Computed values

formula  space group  system  experimental value  theory  remark  result
1T-TiTe2  -  neutral V_Ti defect, Te-rich environment, 27 atoms per supercell  -  PET-OMat-S (machine-learned potential)  doubtful: it includes the strain energy of another functional's geometry  E_f 1.29 eV
NiSi2  P-3m1  (0001) surface, 5.3 Å film  NiSi2 (Fm-3m): work function = 5.03 eV  DFT-PBE  -  vacuum work function 5.23 eV
trigonal LiCaAlF6(11-20)  P312  t_film = 5.0 Å  -  DFT-PBEsol  -  IP 8.36 eV
monoclinic HfO2(001)  -  t_film = 13.2 Å  -  DFT-r2SCAN  -  surface energy σ 1.72 J/m2
triclinic Hf2CN  P-1  Cl_C defect, 1 of 8 replaced  -  DFT-PBEsol  doubtful: it includes the strain energy of another functional's geometry  substitutional energy 2.36 eV
ZrTe  P-6m2  -  -  DFT-PBE  -  mean density of states in a window of roughly ±0.4 eV centred on EF 0.290 states/eV per atom
monoclinic ZnCd7S4Se3Te  Pm  -  -  DFT-PBE  -  average nearest-neighbor distance around Cd (CN = 4) 2.637 angstrom; average nearest-neighbor distance around Zn (CN = 4) 2.536 angstrom
tetragonal RhAl3  P4/mmm  Zn_Rh defect, 1 of 8 replaced  -  DFT-r2SCAN  doubtful: it includes the strain energy of another functional's geometry  substitutional energy 1.94 eV
Au3In  Pmmn  (100) surface, 4.7 Å film  -  DFT-PBEsol  doubtful: it includes the strain energy of another functional's geometry  surface energy σ 1.01 J/m2
GaAlPSb  R3m  -  -  DFT-PBEsol  -  V/N 24.3 Å³ per atom
orthorhombic PtNiSi2(100)  Pmn21  t_film = 8.8 Å  -  MACE-MPA-0 (machine-learned potential)  -  surface energy σ 1.62 J/m2
Mo2SSeTe2  P3m1  neutral S-on-Se antisite, 24-atom cell  -  rev-vdW-DF2  -  average outward displacement of the defect's nearest neighbors -0.028 angstrom; maximum host-atom displacement 0.030 angstrom
orthorhombic Al3PSb2(100)  Imm2  t_film = 10.5 Å  -  DFT-PBEsol  -  EA 4.54 eV
trigonal WMoS3Se  P3m1  Re_Mo defect, 1 of 4 replaced  -  DFT (LDA)  doubtful: it includes the strain energy of another functional's geometry  substitutional energy 2.02 eV
orthorhombic Li2Ag2Sn2SbAs3  Fmm2  -  -  PET-OMat-S (machine-learned potential)  -  K0 44 GPa
trigonal RuIrBr6  P-31m  I_Br defect, 1 of 18 replaced  -  PBE+D3(BJ)  -  a 6.516 angstrom; unit-cell parameter c 5.872 angstrom; average distance from the dopant site to its 2 nearest neighbors 2.648 angstrom; per-atom volume change ΔV/V0 1.388 %
Ba2HfO4  I4/mmm  (001) surface, 20.3 Å film  -  HSE06@PBE  -  IP 4.83 eV
CdHgSTe  R3m  Se substituting for S, 1 in 7  -  PBEsol0  -  computed widest DOS gap near the Fermi level EF 0.958 eV; computed E_LUMO − E_HOMO 0.958 eV
monoclinic InGaAlP3  Cm  +1.6% biaxial strain in the (100) plane, indexed on the ordered cell  -  DFT (LDA)  -  computed widest DOS gap near the Fermi level EF 1.305 eV; computed E_LUMO − E_HOMO 1.305 eV
wurtzite CuCl(10-10)  -  t_film = 16.6 Å  -  DFT-PBE  -  mean nearest-neighbour (NN) spacing 2.292 angstrom; distance between the top and bottom atomic planes of the slab 14.59 angstrom; minimum interatomic distance 2.262 angstrom
Li2TaNbO6  R3  Mo substituting for Nb, 1 in 4  -  DFT-PBE  doubtful  largest on-site spin moment 0.723 μ_B
tetragonal YNi2Si2(100)  I4/mmm  t_film = 7.9 Å  -  DFT-PBE  -  surface energy σ 1.78 J/m2
monoclinic Mg4ZnO5  C2/m  Li_Mg defect (site 1 of 2), x_Li = 12.5%  -  PBE+D3(BJ)  doubtful: the moment doesn't fit the electron count, so bands are partly filled on this k-mesh  computed widest DOS gap near the Fermi level EF 3.791 eV; computed E_LUMO − E_HOMO 0.000 eV
trigonal GaAlP2(11-20)  P3m1  t_film = 9.7 Å  -  DFT-PBEsol  -  EA 3.96 eV
cubic S  Pm-3m  -  S (Fddd): volume = 25.76 Å³/atom (298 K, diffraction)  DFT-PBEsol  -  V/N 16.4 Å³ per atom
MnGa2S4  I-4  neutral Ga vacancy (site 1 of 2), 35-atom cell, from the pure elements  -  PET-OMat-S (machine-learned potential)  -  E_f 3.83 eV
monoclinic YSc3InN5  Cm  -  -  DFT (LDA)  -  effective mass of electrons 0.37 m_e
trigonal WMo3N4  P-3m1  Bi_Mo defect (site 1 of 2), x_Bi = 16.7%  -  DFT-PBEsol  -  average distance from the dopant site to its 6 nearest neighbors 2.736 angstrom; per-atom volume change ΔV/V0 10.48 %
MnP-type CrP(001)  Pnma  t_film = 5.9 Å  -  DFT-PBE  -  mean density of states in a window of roughly ±0.2 eV centred on EF 0.950 states/eV per atom; degree of spin polarisation around EF -5.92 %; largest on-site spin moment 1.720 μ_B
rhombohedral NaInS2(11-20)  R-3m  t_film = 5.7 Å  -  HSE06@PBE  -  computed smallest direct gap 2.451 eV
monoclinic Mg2CdSnO4  Pm  Ag_Mg defect (site 1 of 2), 1 of 8 replaced  -  rev-vdW-DF2  -  a 3.566 angstrom; b-axis lattice constant 3.991 angstrom; unit-cell parameter c 7.436 angstrom; average distance from the dopant site to its 5 nearest neighbors 2.509 angstrom; per-atom volume change ΔV/V0 1.734 %
gamma-GaSe  -  2D form, 2 layers thick  GaSe (P-6m2): ionisation energy = 5.4 eV (ultraviolet photoemission in ultrahigh vacuum)  r2SCAN+D4  -  IP 5.72 eV